When unstrained SrS (Fm-3m) is measured, the band gap is 4.32 eV (an indirect gap, at an unstated temperature). When NaCl-type SrS ((111) in-plane biaxial strain of +4.5%) is calculated with HSE06@PBE, the calculated band gap is 3.36 eV.

Measurements on Rb2S (CaF2 type (C1), Fm-3m) at ambient pressure find a = 7.64 Å. Measurements on Rb2S (Fm-3m) at ambient pressure find a density of 2.91 g/cm³ (293 K). When cubic Rb2S (under 8 GPa) is calculated with PBEsol, the unit-cell parameter a is 7.042 Å, the mass density is 3.860 g/cm3, the average nearest-neighbor distance is 3.049 Å, the minimum first-shell distance around S is 3.049 Å, the maximum first-shell bond length around sulfur is 3.049 Å and the (V − V0)/V0 is -22.64 %.

When YB6 (Pm-3m) ((001) in-plane biaxial strain of +1.5%) is calculated with PBEsol, the density of electronic states g(E) within roughly 0.2 eV on either side of the Fermi level is 0.125 states/eV per atom, the ΔE vs. the undeformed cell is 6.493 meV per atom and the average in-plane stress (tensile positive) is 6.961 GPa.

When ordered Cs0.5K0.5I (P4/mmm) is calculated with PBEsol, the mass density is 3.498 g/cm3, the average nearest-neighbor distance is 3.696 Å, the mean interatomic distance between potassium and its 6 nearest neighbouring atoms is 3.697 Å and the mean interatomic distance between cesium and its 6 nearest neighbouring atoms is 3.697 Å.

When ordered Mg0.75Cd0.25Ag (Im-3m) is calculated with PET-OMAD-S (machine-learned potential), the atomic volume is 17.8 Å³ per atom.

We ran AM05 on delta-TiH2 (Fm-3m) (+2% biaxial strain in the (001) plane) and found that its density of electronic states g(E) within roughly 0.2 eV on either side of the Fermi level is 0.435 states/eV per atom, its intraband plasma frequency ωp (isotropic average) is 3.069 eV, its Drude ħω_p (ab-plane component) is 3.036 eV, its Drude ħω_p (c-axis component) is 3.134 eV, its orientation-averaged ρλ product is 14.65 10⁻¹⁶ Ω m² and its basal-plane resistivity scaling figure of merit (ρ0λ) is 14.92 10⁻¹⁶ Ω m².

When IrRhPt2 (P3m1) is calculated with r2SCAN, the lowest zone-center optical phonon frequency (negative if imaginary) is 51.23 cm-1.

When PtS (P42/mmc) at ambient pressure is measured, the optical gap is 0.8 eV (300 K, direct). When PtS (P4_2/mmc) (under 2.5 GPa) is calculated with HSE06@PBE, the calculated lowest direct bandgap is 1.715 eV.